Calculated properties

## Sr2CuPd3P4 (P-4m2), under biaxial strain of -3% in the (001) plane
DFT (PBEsol) results
atomic volume: 17.1 Å³ per atom

## Na2Li2MoO4 (C2/m)
r2SCAN meta-GGA results
atomic volume: 11.4 Å³ per atom

## MgRh6Cu (C2/m)
PET-OMat-S (machine-learned potential) results
atomic volume: 14.0 Å³ per atom

## Ni2In-type CaH2 (P63/mmc), started as Cmcm
OFR2 results
atomic volume: 10.8 Å³ per atom
experimental value: CaH2 (Pnma): volume 12.25 Å³/atom (150 K, diffraction)

## thulium oxyselenide (P-3m1)
DFT (PBEsol) results
atomic volume: 16.4 Å³ per atom

## L12 PdCu3 (Pm-3m), -3% [111] uniaxial strain
DFT (PBEsol) results
atomic volume: 12.1 Å³ per atom
experimental value: unstrained PdCu3 (Pm-3m): volume 12.56 Å³/atom (diffraction)

## Au5CoNi2 (I4/mmm)
SOGGA results
atomic volume: 14.5 Å³ per atom

## MgZnSe2 (Aem2)
r2SCAN meta-GGA results
atomic volume: 24.4 Å³ per atom

## CHF3 (P6_3), at p = 3 GPa
rVV10 results
atomic volume: 9.8 Å³ per atom

## Cu2Al2SeTe3 (C2)
SG4 results
atomic volume: 25.2 Å³ per atom

## cubic double perovskite Ba2ScTaO6
TM results
atomic volume: 14.0 Å³ per atom

## In3Al2Sb3As2 (Cm), at p = 2 GPa
r2SCAN meta-GGA results
atomic volume: 28.8 Å³ per atom